We ran r2SCAN-L on tetragonal YSe2 (yttrium diselenide) (P4/nmm) and found that its density of states N(E) averaged over approximately EF ± 0.2 eV is 0.149 states/eV per atom.
We ran PBEsol+SOC on orthorhombic CrFeIr2 (Pmmm) (remark: doubtful) and found that its density of states N(E) averaged over approximately EF ± 0.2 eV is 1.038 states/eV per atom, its largest local spin magnetic moment μ_spin is 2.264 μ_B and its largest absolute orbital contribution to an atom's magnetic moment is 0.107 μ_B.
When VPd6Au2 (C2/m) (+1.5% shear strain between [001] and [010]) is calculated with DFT-r2SCAN, the density of states N(E) averaged over approximately EF ± 0.2 eV is 0.797 states/eV per atom, the spin polarization near EF is 33.72 %, the largest local spin magnetic moment μ_spin is 1.910 μ_B, the strain energy is 0.872 meV/atom and the shear stress is 1.210 GPa.
When tetragonal Co2B (dicobalt boride) (I4/mcm) (biaxially strained by +1.2% in the (001) plane) is calculated with DFT-r2SCAN, the density of states N(E) averaged over approximately EF ± 0.2 eV is 0.550 states/eV per atom, the spin polarization near EF is -61.00 % and the largest local spin magnetic moment μ_spin is 1.458 μ_B. As measured, unstrained Co2B (I4/mcm) has an ordered moment of 0.81 μB (single crystal, for Co, magnetometry).
When tetragonal CoPt4Zn (P4/mmm) is calculated with SCAN+rVV10, the density of states N(E) averaged over approximately EF ± 0.2 eV is 0.564 states/eV per atom, the spin polarization near EF is -34.26 % and the largest local spin magnetic moment μ_spin is 2.210 μ_B.
When tetragonal PtInSi (P4/nmm) is calculated with DFT-PBEsol, the density of states N(E) averaged over approximately EF ± 0.2 eV is 0.325 states/eV per atom.
When tetragonal Ga3NBi2 (P4/mmm) is calculated with DFT-r2SCAN, the density of states N(E) averaged over approximately EF ± 0.2 eV is 0.422 states/eV per atom.
When tetragonal Pd8In (I4/mmm) is calculated with DFT-HSE06, the density of states N(E) averaged over approximately EF ± 0.2 eV is 0.725 states/eV per atom.